First-principles data

Crystal  Symmetry  Case  Method  Remark  V/N [Å3/atom]  experiment
Cs2CuInBr6  P4/mmm  -  PBEsol  -  30.9  -
AgFeOS  R3m  -  PET-OMat-S (machine-learned potential)  doubtful: it relaxed to a cell whose proportions differ from the given one's by over 8%  14.8  -
ordered Ga0.75Al0.25N  P3m1  +3% biaxial strain in the (0001) plane  PET-MAD-S 1.6 (machine-learned potential)  -  11.6  -
Sr2GaTaO6 (strontium gallium tantalate)  I4/m  -3% uniaxial strain along [001]  PBE  -  12.5  unstrained Sr2GaTaO6 (I4/m): volume 12.27 Å³/atom (298 K, diffraction)
ThP2C  R-3m  -  PBEsol  -  16.4  -
YTaO4  P-4m2  at 6 GPa  PW91  -  11.2  YTaO4 (P2/c) at ambient pressure: volume 12.22 Å³/atom (diffraction)
Sr6Ru2ZnO12  C2/m  +2.4% biaxial strain in the (001) plane  PET-OMAD-S+D3(BJ) (machine-learned potential)  -  13.6  -
PtNi3Si4  Pmc21  -  PBE  -  13.0  -